Computed values

Calculations on Na3HS [Pm-3m] with HSE06 yield a calculated minimum direct energy gap of 4.41 eV.
Calculations on Pb$_{2}$TiO$_{4}$ [Imm2] with r2SCAN yield a calculated minimum direct energy gap of 2.61 eV.
With HSE06, we obtain for Be$_{3}$PoBr$_{4}$ [P1] a calculated minimum direct energy gap of 4.17 eV.
With HSE06, we obtain for KInMo2O8 [R-3] a calculated minimum direct energy gap of 5.41 eV.
Calculations on KAlO$_{2}$ [Ima2] with HSE06 yield a calculated minimum direct energy gap of 5.63 eV.
Calculations on Au$_{2}$Se [R$\bar{3}$m] with HSE06 yield a calculated minimum direct energy gap of 1.93 eV and a calculated band gap with SOC of 1.74 eV.
With HSE06, we obtain for Cs2MgZnCl6 [Fm-3m] a calculated minimum direct energy gap of 4.02 eV, a ρ of 3.62 g/cm3 and an E$_{compound}$ − E$_{competing}$ phases of 78 meV/atom.
Calculations on Na$_{3}$Ga$_{5}$S$_{6}$ [C2/m] with r2SCAN yield a calculated minimum direct energy gap of 2.08 eV.
Calculations on inverse perovskite Sr$_{3}$GeO [Pnma] with HSE06 yield a calculated minimum direct energy gap of 0.79 eV, a ρ of 4.52 g/cm3 and an E$_{compound}$ − E$_{competing}$ phases of -12 meV/atom.
Calculations on Na$_{2}$TlAgF$_{6}$ [R3] with HSE06 yield a calculated minimum direct energy gap of 3.34 eV.
With HSE06, we obtain for Cs$_{2}$BiReO$_{6}$ [R3m] a calculated minimum direct energy gap of 3.95 eV.
With HSE06, we obtain for ScBr$_{3}$ [R$\bar{3}$] a calculated minimum direct energy gap of 4.41 eV. When it is measured, the optical gap is 3.5 eV (p to d band edge, approximate, optical absorption).
With HSE06, we obtain for ZnSnP$_{2}$ [Pmc2$_{1}$] a calculated minimum direct energy gap of 1.41 eV, a ρ of 4.49 g/cm3 and an E$_{compound}$ − E$_{competing}$ phases of 9 meV/atom. Experimentally, ZnSnP2 (chalcopyrite, I-42d) has a band gap of 1.45 eV (300 K, direct, undoped) and a density of 4.52 g/cm³ (298 K, X-ray).
Calculations on Y$_{2}$Th$_{5}$O$_{13}$ [R3m] with HSE06 yield a calculated minimum direct energy gap of 4.18 eV.
With HSE06, we obtain for BiSeBr [Pmn2$_{1}$] a calculated minimum direct energy gap of 2.08 eV. In experiments on BiSeBr (Pnma), the smallest direct gap is 1.54 eV (film, room-temperature photoluminescence peak).
Calculations on BiSbO$_{2}$I$_{2}$ [Cm] with HSE06 yield a calculated minimum direct energy gap of 2.56 eV.